Computed values

At the PBEsol level, strontium nickel ruthenium germanide (SrNiRuGe₂) in I-4m2, No. 119 (+3% biaxial strain in the (001) plane, other dimensions held) (remark: without LO-TO splitting) shows a top optical phonon of 262 cm⁻¹.

At the PBEsol level, Sr₃PBr₃ in Pm-3m, No. 221 (remark: without LO-TO splitting) shows a top optical phonon of 191 cm⁻¹.

At the HSE06 level, Ba₂Au₃Ga intermetallic in Pmm2, No. 25 (remark: without LO-TO splitting) shows a top optical phonon of 169 cm⁻¹.

According to PBEsol, Ba2CdBi2 in Cmc21 (remark: without LO-TO splitting) has a top optical phonon of 119 cm⁻¹.

At the r²SCAN level, barium strontium calcium silicide (BaSrCa₂Si₂) in Pmn2₁, No. 31 (remark: without LO-TO splitting) shows a top optical phonon of 240 cm⁻¹.

At the r²SCAN level, In7Sn2 in P-31m (+1.6% biaxial strain in the (11-20) plane, other dimensions held) (remark: without LO-TO splitting) shows a top optical phonon of 90 cm⁻¹.

According to PBEsol, barium yttrium lutetium oxide (Ba₄Y₃LuO₁₀) in Cm, No. 8 (-2% biaxial strain in the (010) plane) (remark: without LO-TO splitting) has a top optical phonon of 692 cm⁻¹.

According to r²SCAN, indium scandium aluminum nitride (In₂ScAl₂N₅) in R3m, No. 160 (remark: without LO-TO splitting) has a top optical phonon of 814 cm⁻¹.

At the vdW-DF-C09 level, calcium iridium hydride (Ca₂IrH₅) in I4mm, No. 107 (remark: without LO-TO splitting) shows a top optical phonon of 1978 cm⁻¹.

At the PBEsol level, tantalum vanadium silicide (Ta₂VSi₆) in C222, No. 21 (remark: without LO-TO splitting) shows a top optical phonon of 431 cm⁻¹.

According to PBEsol, ZnCd₄SSe₄ in Imm2, No. 44 (remark: without LO-TO splitting) has a top optical phonon of 267 cm⁻¹.

According to HISS, rhodium aluminum fluoride (RhAlF₆) in R-3, No. 148 (remark: without LO-TO splitting) has a top optical phonon of 698 cm⁻¹.

According to PBEsol, lithium barium zinc fluoride (LiBaZnF₆) in P312, No. 149 (remark: without LO-TO splitting) has a top optical phonon of 442 cm⁻¹.

According to MACE-MPA-0 (machine-learned potential), Cd₄S₂SeTe in Cm, No. 8 (remark: without LO-TO splitting) has a top optical phonon of 246 cm⁻¹.

At the PBEsol level, sodium bismuth indium selenide (Na₂BiInSe₄) in P2/m, No. 10 (remark: without LO-TO splitting) shows a top optical phonon of 185 cm⁻¹.

At the r²SCAN level, magnesium aluminum oxide (MgAl₂O₄) in Cmcm, No. 63 (+1% uniaxial strain along [001]) (remark: without LO-TO splitting) shows a top optical phonon of 792 cm⁻¹. As measured, unstrained MgAl2O4 (cubic spinel, Fd-3m) has a highest zone-centre phonon of 768 cm⁻¹ (single crystal, confocal Raman).

According to PET-MAD-S 1.6 (machine-learned potential), vanadium zinc carbide (V₃ZnC₂) in P6₃/mmc, No. 194 (remark: without LO-TO splitting) has a top optical phonon of 696 cm⁻¹.

According to r²SCAN, MgZn4SeTe4 in Imm2 (+2.4% uniaxial strain along [001]) (remark: without LO-TO splitting) has a top optical phonon of 304 cm⁻¹.

At the PBEsol level, SrZn2AlGe in I4mm (remark: without LO-TO splitting) shows a top optical phonon of 323 cm⁻¹.

According to r²SCAN, lithium copper oxide (Li₅CuO₄) in C2/m, No. 12 (remark: without LO-TO splitting) has a top optical phonon of 652 cm⁻¹.

According to PET-OMat-S (machine-learned potential), ordered ScW₀.₅Mo₀.₅ in P4mm, No. 99 (remark: without LO-TO splitting) has a top optical phonon of 244 cm⁻¹.

At the PBEsol level, EuNi₃ intermetallic in R-3m, No. 166 (remark: without LO-TO splitting) shows a top optical phonon of 292 cm⁻¹.

According to HSE06, Sr₄N₂HI in R-3m, No. 166 (on the lattice of Ba4N2HI) (remark: without LO-TO splitting) has a top optical phonon of 541 cm⁻¹.

According to MACE-MPA-0 (machine-learned potential), BAl3Sb4 in R3m (at 1 GPa) (remark: without LO-TO splitting) has a top optical phonon of 460 cm⁻¹.